Calculated properties

* Ba$_2$ZrTiO$_6$ in Fm$\bar{3}$m, neutral Zr on the Ba site, supercell size: 30 atoms: r2SCAN meta-GGA (remark: doubtful: the moment doesn't fit the electron count, so bands are partly filled on this k-mesh) calculated largest spacing between adjacent energy levels near the Fermi level 2.958 eV, calculated E$_{LUMO}$ − E$_{HOMO}$ 0.000 eV; vs measured: undoped Ba2ZrTiO6 (alloy, Pm-3m): band gap = 3.3 eV (diffuse reflectance)
* NiHgF6 in R-3, Cd substituting for Hg, 1 in 4: RS-DDH calculated largest spacing between adjacent energy levels near the Fermi level 3.332 eV, calculated E$_{LUMO}$ − E$_{HOMO}$ 3.332 eV
* SnSiGe2 in Cm: HSE06 hybrid DFT calculated largest spacing between adjacent energy levels near the Fermi level 0.633 eV, calculated E$_{LUMO}$ − E$_{HOMO}$ 0.633 eV
* RbH$_3$O$_2$ in Cmc2$_1$, Cs incorporated on the Rb sublattice, 1 of 6 replaced: evGW0@r2SCAN calculated largest spacing between adjacent energy levels near the Fermi level 7.306 eV, calculated E$_{LUMO}$ − E$_{HOMO}$ 7.306 eV
* CsKCdPb in Ama2, Ba substituting for K, 12.5% Ba: r2SCAN+rVV10 calculated largest spacing between adjacent energy levels near the Fermi level 0.371 eV, calculated E$_{LUMO}$ − E$_{HOMO}$ 0.000 eV
* LiScRhSb in F$\bar{4}$3m, Ru incorporated on the Rh sublattice, 1 of 8 replaced: r2SCAN meta-GGA calculated largest spacing between adjacent energy levels near the Fermi level 1.056 eV, calculated E$_{LUMO}$ − E$_{HOMO}$ 0.000 eV
* CrPO$_5$ in Cc, neutral O monovacancy (site 2 of 5), supercell size: 28 atoms: HSE06 hybrid DFT (remark: doubtful) calculated largest spacing between adjacent energy levels near the Fermi level 1.694 eV
* CdZn$_2$S$_2$Se in Cm, Ag incorporated on the Cd sublattice (next to 4 S), 1 of 6 replaced: HSE06 hybrid DFT calculated largest spacing between adjacent energy levels near the Fermi level 2.219 eV, calculated E$_{LUMO}$ − E$_{HOMO}$ 0.000 eV
* Cs$_2$Se$_2$O$_5$ in P1, neutral O monovacancy (site 4 of 5), supercell size: 27 atoms: HSE06 hybrid DFT calculated largest spacing between adjacent energy levels near the Fermi level 3.199 eV, calculated E$_{LUMO}$ − E$_{HOMO}$ 3.199 eV
* Ga$_3$AlP$_4$ in I2$_1$2$_1$2$_1$: HSEsol+SOC calculated largest spacing between adjacent energy levels near the Fermi level 2.144 eV, calculated E$_{LUMO}$ − E$_{HOMO}$ 2.144 eV
* CdI2-type silicon disulfide: rSCAN calculated largest spacing between adjacent energy levels near the Fermi level 1.710 eV, calculated E$_{LUMO}$ − E$_{HOMO}$ 1.710 eV
* Ga$_3$AlPAs$_3$ in P3m1: HSE06 hybrid DFT calculated largest spacing between adjacent energy levels near the Fermi level 1.696 eV, calculated E$_{LUMO}$ − E$_{HOMO}$ 1.696 eV
* GeBi$_4$STe$_6$ in P$\bar{3}$m1, Cl incorporated on the Te sublattice (site 3 of 3), 1 of 18 replaced: r2SCAN+rVV10 calculated largest spacing between adjacent energy levels near the Fermi level 0.598 eV, calculated E$_{LUMO}$ − E$_{HOMO}$ 0.000 eV
* Ga$_8$TeSe$_7$ in P1, Cl incorporated on the Se sublattice (site 3 of 7), 1 of 14 replaced: HSE06+D3(BJ) calculated largest spacing between adjacent energy levels near the Fermi level 0.520 eV, calculated E$_{LUMO}$ − E$_{HOMO}$ 0.000 eV
* Ga2Al3N4P in I-4m2, Si substituting for N (next to 4 Al), 1 in 20: HSE06 hybrid DFT calculated largest spacing between adjacent energy levels near the Fermi level 0.295 eV, calculated E$_{LUMO}$ − E$_{HOMO}$ 0.000 eV
* α-osmium tetraphosphide, Co incorporated on the Os sublattice, 1 of 6 replaced: HSE06 hybrid DFT calculated largest spacing between adjacent energy levels near the Fermi level 0.592 eV, calculated E$_{LUMO}$ − E$_{HOMO}$ 0.000 eV; vs measured: undoped OsP4 (r, CdP4 type, P21/c): band gap = 0.4 eV (powder, 300 to 500 K, thermal gap, twice the resistivity activation energy, resistivity vs temperature)
* BaSrTl$_2$I$_6$ in R3, neutral Sr on the Tl site (site 2 of 2), supercell size: 30 atoms: HSE06 hybrid DFT calculated largest spacing between adjacent energy levels near the Fermi level 3.348 eV, calculated E$_{LUMO}$ − E$_{HOMO}$ 0.895 eV, M$_{tot}$ per cell 1 μB, highest spin magnetic moment among all atomic sites 0.360 μB
* La3CoGaS7 in P63, neutral S vacancy (site 3 of 3), 24-atom cell: r2SCAN meta-GGA calculated largest spacing between adjacent energy levels near the Fermi level 0.568 eV, calculated E$_{LUMO}$ − E$_{HOMO}$ 0.568 eV
* CdZn6O7 in Imm2, neutral O vacancy (site 4 of 4), 28-atom cell: HSE06 hybrid DFT calculated largest spacing between adjacent energy levels near the Fermi level 1.667 eV, calculated E$_{LUMO}$ − E$_{HOMO}$ 1.667 eV
* Pb7S4Se3 in C2/m, neutral S-on-Se antisite (site 1 of 2), 42-atom cell: HSEsol calculated largest spacing between adjacent energy levels near the Fermi level 0.716 eV, calculated E$_{LUMO}$ − E$_{HOMO}$ 0.716 eV
* geikielite (magnesium titanate), Au incorporated on the Mg sublattice, 1 of 8 replaced: BLYP calculated largest spacing between adjacent energy levels near the Fermi level 1.499 eV, calculated E$_{LUMO}$ − E$_{HOMO}$ 0.353 eV; vs measured: undoped MgTiO3 (R-3): band gap = 3.7 eV (298 K)
* InAl$_2$P$_3$ in R3: HSE06 hybrid DFT calculated largest spacing between adjacent energy levels near the Fermi level 2.458 eV, calculated E$_{LUMO}$ − E$_{HOMO}$ 2.458 eV
* HfPt$_2$S$_6$ in R$\bar{3}$, Bi incorporated on the Hf sublattice, 1 of 4 replaced: r2SCAN meta-GGA (remark: doubtful: the moment doesn't fit the electron count, so bands are partly filled on this k-mesh) calculated largest spacing between adjacent energy levels near the Fermi level 0.484 eV, calculated E$_{LUMO}$ − E$_{HOMO}$ 0.000 eV
* CdZn$_4$O$_5$ in I$\bar{4}$: r2SCAN+D4 calculated largest spacing between adjacent energy levels near the Fermi level 0.782 eV, calculated E$_{LUMO}$ − E$_{HOMO}$ 0.782 eV